Sr8CaCu4Re3O24 (Pm-3m): calculated and measured properties

Volume: calculated: r2SCAN+U 12.76 Å³/atom; DFT (r2SCAN) 12.71 Å³/atom | measured: 12.66 Å³/atom (diffraction)